Simulation summary

Formula  Space group  System  Method  Remark  Result  measured
Ru₄Mo  P6̄m2, #187  +2% biaxial strain parallel to (0001), zero out-of-plane strain  WC  -  electronic density of states near the Fermi level (within about 0.2 eV) 0.980 states/eV per atom  -
ScB3N4  Pmm2  -  rev-vdW-DF2  -  average volume per atom 10.6 Å3/atom  -
C40 tungsten disilicide  -  +0.75% (101̄0) biaxial strain  B3LYP  -  calculated Eg 0.91 eV  WSi2 (hexagonal, P6222): band gap 0.4 eV (film, from temperature dependence of resistivity, resistivity versus temperature)
Ni₃PtGeSi₃  Pm, #6  +1.5% [100] uniaxial strain  PBEsol  -  largest Ge–ligand distance in the first coordination shell 2.572 Å; average strain perpendicular to the loading direction -0.469 %  -
SnTaS₃Se  P3m1, #156  in the VSnS₃Se lattice  PBE+D3(BJ)  -  mean nearest-neighbour (NN) spacing 2.535 Å; average distance from the Ta site to its 6 nearest neighbors 2.498 Å  -
nickel bromide  P3̄m1, #164  starting from the C2/m structure  LDA  -  net magnetization 0.67 μB/atom  -
LiInO2  I41/amd  -  PBEsol  -  average volume per atom 10.9 Å3/atom  -
ZnMnO₂  Cm, #8  -  MACE-MPA-0 (machine-learned potential)  doubtful  average volume per atom 13.2 Å3/atom  -
AlFeBi₂O₆  I4/m, #87  -  LDA  -  net magnetization 0.10 μB/atom  -
GeSi₅N₈  Pm, #6  -2.25% (100) biaxial strain  LDA  -  electron effective mass m* 0.89 m_e  -
AlHf₂Be₂Sb  P6̄m2, #187  -  LDA  -  a 3.916 Å; lattice constant c 7.067 Å; density 9.266 g/cc; mean nearest-neighbour (NN) spacing 2.449 Å; minimum first-shell distance around Hf 2.825 Å; largest Hf–ligand distance in the first coordination shell 2.915 Å  -
ZnMgGeO₄  Imma, #74  -2% [100] uniaxial strain  MACE-MPA-0 (machine-learned potential)  -  E_strain 2.722 meV per atom; uniaxial stress (tension positive) -4.010 GPa  -
AgCuBr₂  R3m, #160  -1% [0001] uniaxial strain  GFN1-xTB (tight binding)  -  average volume per atom 27.7 Å3/atom  -
NbVAs₂Cl₂  P2/m, #10  +3% (010) biaxial strain  r2SCAN  -  largest local magnetic moment (spin contribution) 1.952 μ_B  -
MoWO₆  Fm3̄m, #225  -  PBE  -  average volume per atom 14.0 Å3/atom  -
GaAlSbAs  Pmm2, #25  -  PBEsol  -  frequency of the lowest Γ-point optical mode (negative values denote imaginary frequencies) 62.52 cm-1  -
lanthanum arsenate  I4₁/amd, #141  P = 8 GPa  LDA  -  calculated smallest valence-to-conduction band gap at the same k-point 4.310 eV  -
GaInSb₂  P3m1, #156  -  LAK  -  average volume per atom 34.2 Å3/atom  -
Pt4GeSi  P-6m2  -  r2SCAN  -  electronic density of states near the Fermi level (within about 0.2 eV) 0.399 states/eV per atom  -
WSeTe  P3m1, #156  -  optB88-vdW  -  average volume per atom 24.3 Å3/atom  -
AlInO₃  C2/m, #12  -  PBE  -  a 11.31 Å; b lattice parameter 3.092 Å; lattice constant c 6.662 Å; density 5.592 g/cc; mean nearest-neighbour (NN) spacing 1.945 Å; angle between the a and c axes of the conventional cell 104.7 °  -
Hf₂CaBaO₆  P4/mmm, #123  -  PBE  -  frequency of the lowest Γ-point optical mode (negative values denote imaginary frequencies) -125.7 cm-1  -
AlGaB₂N₄  Pm, #6  -  PET-OMat-S (machine-learned potential)  -  average volume per atom 8.6 Å3/atom  -
Nb₂PdS₃Se₃  -  isolated sheet  r2SCAN  -  a 3.338 Å; b lattice parameter 18.67 Å; mean nearest-neighbour (NN) spacing 2.445 Å; height difference Δz between the highest and lowest atoms 3.507 Å; minimum first-shell distance around Se 2.452 Å; largest Se–ligand distance in the first coordination shell 3.338 Å  -
V₂Mo₂S₅Se₃  P3m1, #156  +0.8% [11̄00] uniaxial strain  PBE+D3(BJ)  -  average strain perpendicular to the loading direction -0.152 %  -
silver bismuth sulfide  R3̄m, #166  -  MACE-MPA-0 (machine-learned potential)  -  average volume per atom 22.7 Å3/atom  AgBiS2 (P-3m1): volume 22.79 Å³/atom (diffraction)
TiTl₂F₆  P3̄m1, #164  -  r2SCAN  -  GH 11.77 GPa; modulus of elasticity (Hill average) 31.86 GPa; elastic constant C11 56.09 GPa; elastic constant C12 35.22 GPa; elastic constant C13 25.75 GPa  -
ZnHgSTe  P3m1, #156  -  r2SCAN  -  average volume per atom 27.1 Å3/atom  -
VTaZrSi₆  P2, #3  +1.5% [010] uniaxial strain  PBEsol  -  electronic density of states near the Fermi level (within about 0.2 eV) 0.284 states/eV per atom  -
elpasolite dipotassium sodium hexafluoroaluminate  -  -  WC  -  electron effective mass m* 0.54 m_e  -
SnSi₃O₈  C2, #5  -1% (001) biaxial strain  PBE  -  largest Si–ligand distance in the first coordination shell 1.641 Å; ε⊥ (normal to the (001) plane) 0.129 %  -
WSiC2  P-4m2  -  SCAN  doubtful: it includes the strain energy of another functional's geometry  heat of formation 0.49 eV per atom  -